DFT results

formula, space group, system, functional, remark, calculated energy gap [eV], lab value
C4H3BrN2, No. 14, under 2 GPa, DD-PBE0, -, 5.47, -
ZrCrSi4C6, Pmm2, -, PBEsol, -, 0.00, -
TiAg2MgSe4, No. 82, -, AM05, -, 1.01, -
C10H9NO2, No. 4, -, rVV10, -, 2.67, -
infinite-layer NiPrO2, -, -, HSEsol, -, 0.00, -
LaScAl2O6, P4/mmm, at 6 GPa, r2SCAN, -, 2.42, -
Ca3Ta2O3Se4, P63, -, HSE12s, -, 0.00, -
Y2ScGaO6, R-3, on the lattice of Y2ScAlO6, B1WC, -, 6.12, -
CdHfSiO5, C2/c, -, PBEsol, -, 2.85, -
RuLaBa2O6, No. 148, uniaxially strained by -0.8% along [1-100], HSE06, "doubtful: the cells may differ in a second way, such as a distortion that only some of them made, so their differences needn't come from the stated change", 2.21, -
Zr3Au, P4/mmm, -, OFR2, -, 0.00, "Zr3Au (Pm-3n): band gap = 0 eV (a metal, no gap)"
ZnHg2SeTe2, No. 156, under 4 GPa, HSE06, -, 0.25, -
VBa3N3, No. 63, -, HSE06, -, 0.87, -
AgCuSc2O4, No. 12, -, N12, -, 2.31, -
UAs, No. 221, -, r2SCAN-L, -, 0.00, "UAs (Fm-3m): band gap = 0 eV (a metal, no gap)"
CTe2, No. 64, under 6 GPa, TASK, -, 0.00, -
AlIn3YN5, No. 44, lattice parameters set to ScIn3AlN5 values, PBEsol, -, 0.46, -
C6H9N3S2, No. 4, under 1.5 GPa, HSE06+D3(BJ), -, 2.73, -
SnPb7Se8, No. 225, -, PBEsol0, -, 0.84, -
SnHgRb2Se4, No. 121, lattice parameters set to K2HgSnSe4 values, PBEsol, -, 1.42, -
KBrF6, No. 166, -, B1WC, -, 4.97, -
Sn2Zn2Sr3, No. 71, -3% (001) biaxial strain, BEEF-vdW, -, 0.00, -
Cu3PTe4, No. 215, -, HSE06, -, 0.00, -
In4Ir, No. 229, lattice parameters set to FeIn4 values, PBEsol+SOC, -, 0.00, -
PtRu2Nb, No. 123, -, HSE06, -, 0.00, -
ordered Hf0.5Zr0.5SeTe, No. 164, +0.5% (0001) biaxial strain, r2SCAN+D3(BJ), doubtful: the gap is so narrow that the bands may be crossed or inverted, 0.02, -
In3AgAu3Sb2, No. 119, -2% (110) biaxial strain, LDA, -, 0.00, -
Bi2PrZn3, No. 164, -, SOGGA, -, 0.00, -
ordered Rb0.5Na0.5BaP, No. 115, -, HSE06, -, 1.51, -
BiTa5, No. 65, -, r2SCAN, -, 0.00, -
C4H12I4N2, P-1, at 4 GPa, AK13, -, 2.07, -
TiPdSi2, P4/mmm, +2% biaxial strain in the (001) plane, r2SCAN+rVV10, -, 0.00, -